Simulation summary

Crystal  Space group  Method  Remark  Result  observed
rutile FeF2  P4_2/mnm  DFT-PBE  -  Fe spin moment 3.32 μ_B  ordered moment = 4.05 μB (for Fe, at a low temperature)
filled skutterudite Fe4PrP12  -  MS2  4f moments left out  Fe spin moment 0.00 μ_B  -
L12 FePt3  Pm-3m  r2SCANh  -  Fe spin moment 3.76 μ_B; Pt spin moment 0.56 μ_B  ordered moment = 3.3 μB (for Fe, neutron diffraction)
Fe2BP3O12  P6_3/m  BLYP  -  Fe spin moment 3.77 μ_B  -
L12 Fe3Pt  Pm-3m  OFR2  -  Fe spin moment 2.81 μ_B; Pt spin moment 0.40 μ_B  ordered moment = 2.7 μB (Cu3Au type, for Fe, 4.2 K, atomically ordered), ordered moment = 0.5 μB (ordered fcc, for Pt)
mullite-type Fe4Bi2O9  -  DFT (r2SCAN)  -  Fe spin moment 3.82 μ_B; O spin moment 0.20 μ_B  ordered moment = 3.52 μB (single crystal, for Fe, 15 K, single-crystal neutron diffraction)
Fe2SrAs2  I4/mmm  DFT-PBEsol  -  Fe spin moment 0.00 μ_B  ordered moment = 0.94 μB (for Fe)
chromite (Cr2FeO4)  -  PBE0  -  Fe spin moment 3.33 μ_B; Cr spin moment 2.46 μ_B  -
bcc Fe  Im-3m  vdW-DF2  -  Fe spin moment 2.25 μ_B  ordered moment = 2.18 μB (for Fe, net of 3d and 4s parts, neutron diffraction)
calcite-type FeBO3  -  r2SCAN+D4  -  Fe spin moment 3.94 μ_B  ordered moment = 4.7 μB (for Fe, at 77 K)
FeLiPO4  Pnma  optB86b-vdW  -  Fe spin moment 3.29 μ_B  ordered moment = 3.8 μB (olivine, for Fe, neutron diffraction)
β-FeNaO2  -  PBE0  -  Fe spin moment 3.74 μ_B  ordered moment = 4.2 μB (β, for Fe, 290 K)
orthorhombic FeSi2  -  revTPSS  -  Fe spin moment 0.00 μ_B  -
FeK2Ge3Se8  P2_1  RPBE  it relaxed far from the starting structure  Fe spin moment 3.22 μ_B  -
Fe2SiO4  Pnma  BEEF-vdW  -  Fe spin moment 3.37 μ_B  ordered moment = 4 μB (for Fe, 4.2 K, Fe I site)
L12 Ni3Fe  Pm-3m  rev-vdW-DF2  -  Fe spin moment 2.87 μ_B; Ni spin moment 0.67 μ_B  ordered moment = 3.1 μB (single crystal, for Fe, 300 K, atomically ordered, neutron scattering), ordered moment = 0.62 μB (Cu3Au type, for Ni, ordered state)
kamiokite (Mo3Fe2O8)  -  AM05  -  Fe spin moment 3.23 μ_B; Mo spin moment 0.06 μ_B  ordered moment = 4.6 μB (for Fe, 4.2 K, neutron powder diffraction)
siderite (FeCO3)  R-3c  HSE06+D3  D3 may have made this false  Fe spin moment 3.49 μ_B  ordered moment = 5 μB (calcite type, for Fe, neutron diffraction)
Al2FeO4  Fd-3m  r2SCAN+D4  -  Fe spin moment 3.23 μ_B  -
FeNdO3  Pnma  RPBE  4f moments left out  Fe spin moment 3.62 μ_B  ordered moment = 4.57 μB (for Fe, 43 K)
ferroselite (FeSe2)  -  revPBE+D3  -  Fe spin moment 0.00 μ_B  -
orthorhombic FeHoO3  -  DFT-PBE  4f moments left out  Fe spin moment 3.53 μ_B  ordered moment = 4.6 μB (for Fe, neutron diffraction)
PbFeO4B  Pnma  RPBE  -  Fe spin moment 3.61 μ_B  -
marcasite FeTe2  -  hybrid DFT (HSE06)  -  Fe spin moment 0.00 μ_B  -